DFT results

| Crystal | Symmetry | System | Functional | Remark | Result | lab value |
|---|---|---|---|---|---|---|
| CdZnSn2O6 | R3 | +3% shear strain between [11-20] and [0001] | PBE | - | energy relative to the unstrained structure 0.676 meV per atom; shear stress τ 0.580 GPa | - |
| copper monosulfide | F-43m | - | SevenNet-l3i5 (machine-learned potential) | - | enthalpy of formation -0.19 eV per atom | CuS (covellite, P63/mmc): formation enthalpy -53.1 kJ/mol (298.15 K) |
| AlB2-type HfB2 | P6/mmm | +1.6% biaxial strain in the (0001) plane | PW91 | without LO-TO splitting | highest optical phonon frequency at Γ 732 1/cm | - |
| MoCoSi | P-62m | -1.5% uniaxial strain along [11-20] | PET-MAD-S 1.6 (machine-learned potential) | - | cell volume per atom 12.3 Å³/atom | - |
| HfWO5 | Pmn21 | at 2.5 GPa | PET-MAD-S 1.6 (machine-learned potential) | - | cell volume per atom 14.0 Å³/atom | - |
| hexagonal boron nitride | - | +1.5% shear strain between [11-20] and [1-100] | optB88-vdW | - | energy relative to the unstrained structure 2.153 meV per atom; shear stress τ 5.109 GPa | - |
| Cu2WS4 | - | sheet, +4% biaxial strain in its plane | PBEsol | without LO-TO splitting | highest optical phonon frequency at Γ 453 1/cm | - |
| Cs2LiInBr6 | Fm-3m | - | HSE06 | - | calculated min. direct gap 2.695 eV | - |
| ZrNbN2 | I41/amd | +3% biaxial strain in the (001) plane | r²SCAN | doubtful: it includes the strain energy of another functional's geometry | energy relative to the unstrained structure -8.204 meV per atom | - |
| WMo3S3Se5 | P3m1 | +4.5% shear strain between [0001] and [1-100] | PBE+D3(BJ) | - | energy relative to the unstrained structure 2.556 meV per atom; shear stress τ 0.883 GPa | - |
| tetragonal BaFe2As2 | I4/mmm | -1% biaxial strain in the (001) plane | PBE | doubtful | relative change in the (001) interplanar spacing 1.302 % | - |
| Na2SeO4 | Fddd | - | PET-OMat-S (machine-learned potential) | - | cell volume per atom 14.6 Å³/atom | volume 13.94 Å³/atom (diffraction) |
| Cd7MgSe8 | P3m1 | - | LDA | - | direction-averaged hole mass m_h (harmonic mean) 0.184 mₑ | - |
| RbAuSe | Cmcm | +4.5% biaxial strain in the (001) plane, other dimensions held | PBEsol | without LO-TO splitting | highest optical phonon frequency at Γ 233 1/cm | - |
| PdNiSi2 | P21/m | +3% biaxial strain in the (001) plane | PBE | - | near-Fermi-level density of states (DOS, window half-width ≈ 0.2 eV) 0.301 states/eV per atom; energy relative to the unstrained structure 16.36 meV per atom; mean in-plane normal stress in the tension-positive convention 5.880 GPa | - |
| Ti2CdN2 | P4mm | at 10 GPa | PW91 | - | near-Fermi-level density of states (DOS, window half-width ≈ 0.2 eV) 0.431 states/eV per atom | - |